DFT results

Crystal & Symmetry & System & experimental value & Method & Remark & Result \\
\hline
3R-molybdenum(IV) selenide & - & - & - & GFN1-xTB (tight binding) & doubtful: it relaxed to a cell whose proportions differ from the given one's by over 8% & average volume per atom 20.2 Å^3/atom \\
InGaZnO₄ (indium gallium zinc oxide) & R3m & (112̄0) face, 5.0 Å thick & - & DFT (PBEsol) & - & ionization potential (IP) 5.86 eV \\
Co₄Pd & Immm & - & - & DFT (PBE) & - & mean density of states in a window of roughly ±0.2 eV centred on E_F 1.114 states/eV per atom; spin polarization near the Fermi level -73.85 %; largest local spin magnetic moment μ_spin 1.779 μB \\
Mg₃Cd₂O₅(010) surface & Immm & 8.9 Å thick & - & DFT (PBE) & - & CBM depth below vacuum 3.36 eV \\
fcc Ir & Fm-3m & Cu substituting for Ir, 1 in 27 & - & revPBE & - & mean density of states in a window of roughly ±0.4 eV centred on E_F 0.963 states/eV per atom \\
zinc-blende GaP & F-43m & - & volume 20.24 Å³/atom (diffraction) & SevenNet-l3i5 (machine-learned potential) & - & average volume per atom 20.9 Å^3/atom \\
AuIn2Sb2 & P2/c & (001) surface, 5.7 Å film & - & PET-OMAD-S (machine-learned potential) & - & surface formation energy 0.35 J m-2 \\
InGaSe2 & P3m1 & sheet, 3 layers & - & HSE06@PBE & - & calculated electronic band gap 1.41 eV \\
zeta-Nb₄C₃ & - & neutral niobium vacancy (3-fold site), 28-atom cell, Nb-rich growth conditions & - & r2SCAN meta-GGA & - & formation enthalpy 4.00 eV \\
ScIn₃N₄ & Pm3̄m & - & - & r2SCAN meta-GGA & - & K_0 192 GPa \\
AuCu₃Sn₄(010) surface & C2/m & 6.3 Å thick & - & RPBE & doubtful: it includes the strain energy of another functional's geometry & surface formation energy 0.77 J m-2 \\
W₂NiCuAl₄ & P4/mmm & - & - & DFT (PBEsol) & - & mean density of states in a window of roughly ±0.4 eV centred on E_F 0.744 states/eV per atom \\
WSeTe & P-3m1 & sheet, 1 layer & - & HSE06@PBE & doubtful & CBM depth below vacuum 3.51 eV \\
NaH (sodium hydride) & Fm3̄m & - & bulk modulus 19 GPa (NaCl) & rev-vdW-DF2 & - & K_0 28 GPa \\
β-trisilicon tetranitride(0001) surface & P6₃/m & 7.3 Å thick & bulk Si3N4 (Fd-3m): band gap 5.05 eV & PBE+D3 & - & calculated min. direct gap 1.891 eV \\
LaOBiTe₂(110) surface & P4/nmm & 8.5 Å thick & - & HSE06 hybrid DFT & - & calculated min. direct gap 0.924 eV \\
In₃GaO₆ & R3 & neutral indium vacancy (site 1 of 3), 40-atom cell, chemical potentials of the pure elements & - & PET-OMat-S (machine-learned potential) & - & formation enthalpy 8.14 eV \\
Sb₄SeTe₅ & - & neutral antimony vacancy (next to 1 Se and 5 Te) in a sheet, 20-atom cell, chemical potentials of the pure elements & - & PET-OMAD-S (machine-learned potential) & - & formation enthalpy 1.31 eV \\
rock-salt zirconium(IV) carbide & - & oxygen atom occupying a carbon lattice site, substitution level 1/16 & - & DFT (PBE) & - & substitutional energy -4.32 eV \\
Ge₃Si & P6₃mc & at a (0001) biaxial strain of -1.6% & - & DFT (PBEsol) & - & length of lattice vector a 3.903 Å; unit-cell edge length c 13.07 Å \\
GeSiO₄(100) surface & Cmmm & 6.1 Å thick & - & PBEsol+D3(BJ) & - & ionization potential (IP) 8.11 eV \\
Cu₂InGaSe₄ & I4̄ & cadmium atom occupying a gallium lattice site, substitution level 1/4 & - & PBE+D3(BJ) & doubtful: it includes the strain energy of another functional's geometry & substitutional energy 0.57 eV \\
W₃Mo₂N₅ & Cm & - & - & r2SCAN+rVV10 & - & mean density of states in a window of roughly ±0.4 eV centred on E_F 0.507 states/eV per atom \\
HfZrTi₂O₈ & C222 & neutral oxygen vacancy (next to 2 Ti and 1 Zr), 36 atoms per supercell & - & DFT (PBEsol) & - & mean outward displacement of first-shell atoms from the defect site 0.180 Å; maximum atomic displacement in the host lattice 0.215 Å \\
Pb2Si3C5 & C2 & neutral Pb interstitial, 30-atom cell, from the pure elements & - & SCAN & doubtful: it includes the strain energy of another functional's geometry & formation enthalpy 8.45 eV \\
TaMoSe₄ & Cm & neutral selenium vacancy (site 1 of 4), 36 atoms per supercell & - & r2SCAN+rVV10 & - & mean outward displacement of first-shell atoms from the defect site 0.199 Å; maximum atomic displacement in the host lattice 0.434 Å \\
TlGaAlP₃(010) surface & Imm2 & 8.0 Å thick & - & HSE06@PBE & - & ionization potential (IP) 5.58 eV \\
Bi2Sb2S3Te3 & - & Br substituting for S (next to 3 Sb) in a sheet, 1 in 6 & - & DFT (PBEsol) & - & length of lattice vector a 4.222 Å; cell parameter along the b axis 7.101 Å; thickness excluding van der Waals radii 7.320 Å; doped-site bond distance d_avg, averaged over the 3 nearest neighbours 3.025 Å; relative variation of the area per atom 2.717 % \\
ScInAl2N4 & P3m1 & neutral Al vacancy (site 2 of 2), 32-atom cell & - & r2SCAN0 & - & calculated maximum gap around the Fermi energy 2.621 eV; calculated HOMO-LUMO energy gap ΔE_HL 2.621 eV; net spin magnetisation per cell 3 μB; largest local spin magnetic moment μ_spin 0.598 μB \\
TaVNbWO₈(010) surface & Imm2 & 10.2 Å thick & - & WC & doubtful: it includes the strain energy of another functional's geometry & surface formation energy 1.16 J m-2 \\
W₃S₅Se & Cm & nanosheet, 1-layer & - & DFT (PBE) & doubtful & CBM depth below vacuum 3.65 eV \\
AgCuNiSn & Pm & - & - & r2SCAN meta-GGA & - & enthalpy of formation 0.09 eV atom⁻¹ \\